Simulation summary

2H-copper aluminum dioxide in P6₃/mmc, hexagonal, (112̄0) plane strained biaxially by -1.2%
functional: r2SCAN+D3(BJ)-ATM
remark: without LO-TO splitting
top optical phonon: 887 cm⁻¹
expt.: unstrained CuAlO2 (delafossite, R-3m): highest zone-centre phonon 767 cm⁻¹ (powder, Raman spectroscopy)

wurtzite CdS in P63mc, +2% uniaxial strain along [0001]
functional: DFT (r2SCAN)
energy relative to the unstrained cell: 2.066 meV/atom
uniaxial stress, positive in tension: 1.331 GPa

W₃Ta₂Zr in P4/mmm, tetragonal
functional: SevenNet-0 (machine-learned potential)
bulk modulus: 222 GPa

AgBa₂As in Fm3̄m, cubic
functional: DFT (r2SCAN)
volume: 32.4 Å³ per atom